cubic GaGd<sub>3</sub>O [Pm-3m] (-3.6% uniaxial strain along [001]) was studied in PBEsol+U (remark: not the ground state), where its volume equals 21 Å3/atom.
monoclinic Li<sub>3</sub>PSe<sub>3</sub>Te [Cm] (-0.75% biaxial strain in the (100) plane) was studied in BLYP, where its energy relative to the unstrained structure equals 0.551 meV atom⁻¹ and its average in-plane stress (tensile positive) equals -0.374 GPa.
Within r2SCAN, Pb4Ir2Pt2C3N [Fmmm] (remark: doubtful: two programs disagree under PBEsol) is found to have a length of lattice vector c of 15.80 Å.
orthorhombic Ge<sub>7</sub>Sn [Pmm2] was studied in r2SCAN, where its lowest zone-center optical phonon frequency (negative if imaginary) equals 61.77 cm⁻¹, its orientation-averaged phonon thermal conductivity at 300 K equals 29.76 W m-1 K-1 and its directionally averaged lattice thermal conductivity at 300 K without isotope scattering equals 32.61 W m-1 K-1. Measurements on Ge0.875Sn0.125 (alloy, Fd-3m) find a thermal conductivity of 5.2 W/(m K) (film, 700 nm, 295 K, Raman thermometry).
monoclinic Ca<sub>3</sub>Cl<sub>3</sub>P [Pm] (on the lattice of Cd3PCl3) was studied in HSE06, where its computed minimum direct energy gap equals 2.683 eV.
Within PBEsol, tetragonal Br<sub>2</sub>NaRb [P4/nmm] is found to have a direction-averaged hole mass m<sub>h</sub> (harmonic mean) of 1.197 m0 and a Γ-point frequency of the computational cell's topmost phonon branch of 205.8 cm⁻¹.
Within r2SCAN, trigonal C<sub>5</sub>Nb<sub>2</sub>Si<sub>2</sub>Zr [P3m1] is found to have a volume of 13 Å3/atom.
Within r2SCAN, rhombohedral AsB<sub>5</sub>P<sub>3</sub>Sb [R3m] is found to have a lowest zone-center optical phonon frequency (negative if imaginary) of 95.12 cm⁻¹.
Within PET-MAD-S 1.6 (machine-learned potential), ZnSiN2 [I-42d] (+3% biaxial strain in the (110) plane) is found to have a lowest zone-center optical phonon frequency (negative if imaginary) of 172.7 cm⁻¹.
Within SCAN, cubic MnSi<sub>2</sub> [Fm-3m] is found to have a ΔE<sub>f</sub> of 0.0 eV atom⁻¹.
WHfSi2 [Imm2] was studied in vdW-DF-cx (remark: doubtful: it includes the strain energy of another functional's geometry), where its ΔE<sub>f</sub> equals -0.2 eV atom⁻¹.
Within HSE06, rhombohedral Ba<sub>2</sub>RuSe<sub>6</sub>Sr [R-3] (remark: doubtful) is found to have a ΔE<sub>f</sub> of -1.2 eV atom⁻¹.